| Compound | Symmetry | Case | observed | Functional | Remark | Result |
|---|---|---|---|---|---|---|
| ordered Ga1.5Al0.5O3 | No. 146 | neutral Al monovacancy, 40-atom cell | - | GGA-PBE | - | average displacement of first-nearest-neighbor atoms away from the defect site 0.200 angstrom; max. displacement of host atoms 0.256 angstrom |
| SnSi5C6 | No. 157 | neutral C-on-Si antisite defect (site 2 of 2), 36-atom cell, from the pure elements | - | PBE+D3 | doubtful: it includes the strain energy of another functional's geometry | defect formation energy 3.27 eV |
| GeSb2Te4 (GST-124) | No. 166 | - | a = 4.25, c = 41 Å (selected-area electron diffraction), density = 6.467 g/cm³ (stable, layered, calculated from lattice parameters) | GGA-PBEsol | - | a 4.248 angstrom; unit-cell edge length c 38.80 angstrom; ρ 6.791 g/cm³; mean nearest-neighbour distance 2.982 angstrom; shortest interatomic distance 2.933 angstrom |
| InGaN2 | P-4m2 | - | - | SevenNet-l3i5+D3(BJ) (machine-learned potential) | - | average volume per atom 13.5 Å³/atom |
| (010)-oriented orthorhombic TiNiSi surface | No. 62 | 7.3 Å film | - | GGA-PBEsol | - | mean nearest-neighbour distance 2.343 angstrom; film thickness (nucleus to nucleus) 5.758 angstrom; shortest interatomic distance 2.244 angstrom |
| (110)-oriented NiCu3 surface | No. 47 | 4.1 Å film | - | GGA-PBE | doubtful | average DOS within approximately ±0.2 eV of the Fermi level 0.661 states/eV per atom |
| Ge3As4 | P-43m | neutral Ge-on-As antisite, 28-atom cell | - | GGA-PBE | - | average displacement of first-nearest-neighbor atoms away from the defect site -0.044 angstrom; max. displacement of host atoms 0.050 angstrom |
| ScCuO2 | No. 12 | - | - | GGA-PBEsol | - | εs 13.5 |
| CeAl2 | Fd-3m | neutral Ce-on-Al antisite, 24-atom cell | - | GGA-PBEsol | - | net magnetic moment of the simulation cell (spin only) 5.274 μB; maximum site-projected spin moment 0.498 μB |
| FeMnSSe | R3m | (11-20) surface, 5.2 Å film | - | HSE | - | maximum site-projected spin moment 4.014 μB |
| Ag2Cu3Al5 | C2/m | (010) surface, 6.2 Å film | - | GGA-PBEsol | - | average DOS within approximately ±0.2 eV of the Fermi level 0.380 states/eV per atom |
| WV6N7 | No. 148 | neutral N interstitial, 28-atom cell, from the pure elements | - | vdW-DF-cx | doubtful: it includes the strain energy of another functional's geometry | defect formation energy 3.55 eV |
| α-Ga4GeO8 | - | Zn-for-Ga substitution (6-fold site), 1 in 8 | - | GGA-PBE | - | a 12.55 angstrom; b lattice parameter 3.053 angstrom; unit-cell edge length c 9.591 angstrom; average bond length at the dopant site (6 nearest neighbors) 2.094 angstrom; relative variation of the volume per atom 1.299 % |
| (100)-oriented orthorhombic zinc germanium dinitride surface | No. 33 | 13.8 Å film | - | PBE+D3(BJ) | - | E_vac − E_CBM 4.45 eV |
| (001)-oriented bcc elemental iron surface | No. 229 | 5.7 Å film | work function = 4.68 eV (bcc, single crystal, (001) face) | r²SCAN | - | work function φ 3.76 eV |
| (100)-oriented CuMgS2 surface | No. 12 | 10.0 Å film | - | GGA-PBEsol | - | average DOS within approximately ±0.2 eV of the Fermi level 0.471 states/eV per atom |
| ScGaO3 | No. 148 | - | - | GGA-PBE | - | ρ 4.902 g/cm³; mean nearest-neighbour distance 1.991 angstrom; a 5.220 angstrom; unit-cell edge length c 14.01 angstrom; average distance from Ga to its 6 nearest neighbors 2.043 angstrom |
| CdZn3S2Se2 | No. 156 | - | - | Stillinger-Weber (force field) | - | average volume per atom 22.4 Å³/atom |
| ordered In0.5Ga0.5S | No. 164 | sheet, 2 layers | - | PBE+D3 | - | theoretical direct band gap 1.585 eV |
| FeCu | No. 123 | - | Fe0.5Cu0.5 (alloy, Fm-3m): ordered moment = 2.35 μB (for Fe, low-temperature saturation magnetization) | GGA-PBEsol | - | average DOS within approximately ±0.4 eV of the Fermi level 0.860 states/eV per atom; spin polarization near the Fermi level -52.46 %; Hill shear modulus 58.97 GPa; E_VRH 158.2 GPa; maximum site-projected spin moment 2.470 μB; Poisson's ratio (Voigt–Reuss–Hill average) 0.341 |
| (11-20)-oriented ordered In0.5Ga0.5P surface | No. 156 | 8.1 Å film | - | GGA-PBEsol | doubtful: it includes the strain energy of another functional's geometry | surface formation energy 0.63 J/m2 |
| (10-10)-oriented R8 germanium surface | No. 148 | 3.6 Å film, hydrogen-capped | - | PET-OMat-S (machine-learned potential) | - | surface energy γ relative to the bulk crystal and gas-phase H2 0.185 J/m2 |
| face-centered cubic elemental rhodium | - | - | - | GGA-PBEsol | - | average DOS within approximately ±0.2 eV of the Fermi level 1.285 states/eV per atom; mean Fermi velocity ⟨vF⟩ 6.153 10⁵ m/s |
| ZrWSe2Te2 | No. 156 | Ga-for-Zr substitution, 1 in 4 | - | GGA-PBE | - | average DOS within approximately ±0.4 eV of the Fermi level 0.196 states/eV per atom |